First-principles data

| compound | symmetry | case | theory | remark | result | measured |
|---|---|---|---|---|---|---|
| Ni6Ga2N | Fm-3m | - | PBEsol+DMFT | - | largest lasting moment of a d shell in the paramagnet 0.076 μB; largest instantaneous moment of a d shell 1.039 μB; mass enhancement of the quasiparticles 1.406 | - |
| La3RhIn4 | Im-3m | - | HSE06 | doubtful: it includes the strain energy of another functional's geometry | energy of mixing from RhIn and LaIn in the Pm-3m structure 354.2 meV/atom | - |
| MgYAl | P6_3/mmc | (10-10) slab, 4.4 Å film | HSEsol | doubtful: it includes the strain energy of another functional's geometry | surface energy 1.51 J/m² | - |
| ordered Rb0.5Li0.5Cl | Cmcm | (100) slab, 8.2 Å film | HSE06 | - | electron affinity 1.46 eV | - |
| B20 MnSi | - | - | PBEsol | - | lattice constant a 4.471 Å; density 6.172 g/cm³; mean distance to the nearest neighbour 2.259 Å; mean distance from Si to its 13 nearest neighbours 2.567 Å | a = 4.558 Å (cubic B20, X-ray diffraction), density 5.9 g/cm³ (given as specific gravity) |
| Sc3RuGa2Al3 | P31m | tin-on-gallium substitution, 1 in 6 | SCAN+rVV10 | - | density of states within about 0.4 eV of the Fermi level 0.467 states/eV per atom | - |
| CsPbBiCl6 | P312 | (11-20) slab, 3.7 Å film | PBEsol | - | electron affinity 3.65 eV | - |
| RbC3O3 | C2/m | neutral C interstitial, 28-atom cell | PBEsol | - | median energy of the optical transitions 1.640 eV | - |
| Ba3Fe2O5Te | P4/mmm | neutral Fe vacancy, 33-atom cell | r2SCAN | not the ground state | density of states within about 0.4 eV of the Fermi level 0.222 states/eV per atom; spin polarisation near the Fermi level -14.73 %; net spin moment of the cell 23.39 μB; largest spin moment on one atom 3.840 μB | - |
| Sc2MnGe2 | P4/mbm | (100) slab, 9.8 Å film | PBEsol | not the ground state | density of states within about 0.2 eV of the Fermi level 0.928 states/eV per atom; spin polarisation near the Fermi level -33.76 %; largest spin moment on one atom 3.352 μB | - |
| FeSi-type RuSi | P2_13 | - | PBEsol+DMFT | - | largest lasting moment of a d shell in the paramagnet 0.034 μB; largest instantaneous moment of a d shell 1.423 μB | - |
| Ba4Sr2O5N | P1 | middle pair | r2SCAN | doubtful: it includes the strain energy of another functional's geometry | interaction energy of the pair (negative for attraction) 0.075 eV | - |
| NiCuAl2 | P4/mmm | (110) slab, 6.1 Å film | LDA (VWN) | - | density of states within about 0.2 eV of the Fermi level 0.434 states/eV per atom | - |
| Ir5RhAl6 | Cmmm | (010) surface, 12.7 Å film | HSE06 | - | work function 5.18 eV | - |
| MoO2Cl2 | - | nitrogen-on-oxygen substitution (site 2 of 2) in a sheet, 1 in 8 | HSE06 | - | ionization potential 8.71 eV | - |
| Ba2TaS2Se2 | I4/mmm | neutral S-on-Se antisite, 35-atom cell | r2SCAN | - | density of states within about 0.4 eV of the Fermi level 0.371 states/eV per atom | - |
| TaMoO4 | Cmmm | (100) slab, 10.4 Å film | r2SCAN | - | mean distance to the nearest neighbour 1.962 Å; distance between the film's outermost nuclei 9.659 Å; shortest distance between two atoms 1.885 Å | - |
| ScTi2Zn6 | P6/mmm | (10-10) slab, 19.1 Å film | PBEsol | - | calculated band gap 0.00 eV | - |
| Pt | Fm-3m | Nb substituting for Pt, 12.5% Nb | LDA | - | density of states within about 0.4 eV of the Fermi level 0.942 states/eV per atom | - |
| Cr4Ga | I4/m | (100) surface, 9.5 Å film | r2SCAN | doubtful: the cells may be in different spin or electronic states, so their differences needn't come from the stated change | surface energy 0.90 J/m² | - |
| Sr4RhAg2 | - | (110) film, about 13 Å thick (on the ordered crystal's own axes), with Na for the outermost Sr | LDA | - | work function 2.30 eV | - |
| ScSe5 | Cmcm | Te substituting for Se (3-fold site), 1 in 30 | r2SCAN+D3(BJ) | - | lattice constant a 3.540 Å; lattice constant b 14.38 Å; lattice constant c 12.23 Å; mean distance from the doped site to its nearest neighbour 2.473 Å; change in volume per atom 1.209 % | - |
| MgTa3Fe8 | P3m1 | neutral tantalum vacancy (next to 12 Fe, 1 Mg and 3 Ta), 36-atom cell, from the pure elements | r2SCAN | doubtful: it includes the strain energy of another functional's geometry | defect formation energy 2.53 eV | - |
| Nb5Cr4Fe | P4/mmm | (110) surface, 8.6 Å film | r2SCAN | - | density of states within about 0.2 eV of the Fermi level 0.886 states/eV per atom; spin polarisation near the Fermi level -21.05 %; largest spin moment on one atom 2.873 μB | - |